GGA-PBE run on WC-type molybdenum monophosphide, -1% biaxial strain parallel to (0001) finished: average volume per atom = 14.4 A^3/atom; vs measured: unstrained MoP (P-6m2): volume 14.35 Å³/atom (diffraction)
PBE+D3(BJ) run on ordered CdI1.5Cl0.5 [R-3m, No. 166], +1.6% biaxial strain parallel to (0001) finished: theoretical E_g (direct) = 1.897 eV
revPBE run on Zr4V4W3Re [C2/m, No. 12] finished: mean density of states in a window of roughly ±0.4 eV centred on E_F = 0.966 states/eV per atom
GGA-PBE run on GaSnS2 [R-3m, No. 166], at a pressure of 7.5 GPa finished: mean density of states in a window of roughly ±0.2 eV centred on E_F = 0.377 states/eV per atom, ⟨v_F⟩ = 6.566 10⁵ m/s
mBJ run on zinc monoselenide [R3m, No. 160] finished: hole effective mass (harmonic mean over directions) = 0.434 mₑ; vs measured: ZnSe (phase not stated): hole mass 0.6 m_e (300 K, zincblende and wurtzite not distinguished)
GGA-PBE run on Ba2BiTaO6 [Pmm2], +1.5% biaxial strain in the (100) plane finished: energy difference ΔE with respect to the unstrained lattice = 2.278 meV/atom, ⟨σ_∥⟩ (tension positive) = 1.519 GPa
GGA-PBE run on Pd3CoSe2Te2 [P3m1, No. 156], +1.2% biaxial strain parallel to (0001) finished: theoretical energy band gap = 0.00 eV
r²SCAN run on TiPtAl2 [Fm-3m, No. 225], same cell size and shape as TiNiAl2 finished: net magnetic moment μ = 0.56 μB/atom
GGA-PBEsol run on PdNiAuZn [F-43m] finished: mean density of states in a window of roughly ±0.4 eV centred on E_F = 0.668 states/eV per atom
GGA-PBE run on La2Au4AgPb [R-3m] finished: average volume per atom = 23.9 A^3/atom
PET-OMat-S (machine-learned potential) run on ordered PbS0.8Se0.2 [I4/mmm, No. 139] finished: E_form = -0.55 eV atom⁻¹
PET-OMAD-S+D3(BJ) (machine-learned potential) run on AgTe [Pnma, No. 62], -3.6% biaxial strain parallel to (001) (remark: doubtful: it relaxed to a cell whose proportions differ from the given one's by over 8%) finished: average volume per atom = 22.7 A^3/atom; vs measured: unstrained AgTe (Pnma): volume 25.74 Å³/atom (diffraction)
GGA-PBEsol run on scandium orthotantalate [P2/c, No. 13], same cell size and shape as DyTaO4 finished: incompressibility = 110 GPa
SevenNet-0 (machine-learned potential) run on Ti5NbN6 [P-3m1, No. 164], +0.75% uniaxial strain parallel to [1-100] finished: energy difference ΔE with respect to the unstrained lattice = 0.426 meV/atom, longitudinal stress in uniaxial tension (+) or compression (−) = 1.820 GPa
GGA-PBEsol run on GeBiGaTe4, nanosheet (remark: doubtful) finished: WF = 4.84 eV
r²SCAN run on ScInGa2O6 [R3, No. 146], under biaxial strain of +1.5% in the (0001) plane, other dimensions fixed finished: CBM effective mass = 0.29 mₑ
GGA-PBEsol run on Fe6CoPd [Amm2, No. 38] finished: net magnetic moment μ = 2.24 μB/atom
r²SCAN run on CsBiF4 [R-3m, No. 166], at a pressure of 1.5 GPa finished: hole effective mass (harmonic mean over directions) = 1.838 mₑ
HSEsol run on ilmenite-type ZnTiO3 [R-3] finished: theoretical energy band gap = 4.69 eV; vs measured: band gap 3.06 eV
GGA-PBE run on CaCdO2 [P4/mmm, No. 123] finished: lowest optical phonon frequency at Γ (imaginary shown as negative) = 128.0 1/cm
GGA-PBEsol run on SiTiN2 [R-3m, No. 166], at a pressure of 15 GPa finished: mean density of states in a window of roughly ±0.2 eV centred on E_F = 0.139 states/eV per atom
GGA-PBEsol run on HgGeSb2 [R3m], +0.8% uniaxial strain along [0001] finished: mean density of states in a window of roughly ±0.2 eV centred on E_F = 0.331 states/eV per atom, energy difference ΔE with respect to the unstrained lattice = 0.339 meV/atom, longitudinal stress in uniaxial tension (+) or compression (−) = 0.389 GPa
AM05 run on GaScAl2O6 [R3, No. 146], under biaxial strain of -2.25% in the (0001) plane, other dimensions fixed (remark: doubtful) finished: CBM effective mass = 0.53 mₑ
r²SCAN run on Ta2Mo3Co3 [Amm2, No. 38], at a pressure of 9 GPa finished: mean density of states in a window of roughly ±0.2 eV centred on E_F = 1.129 states/eV per atom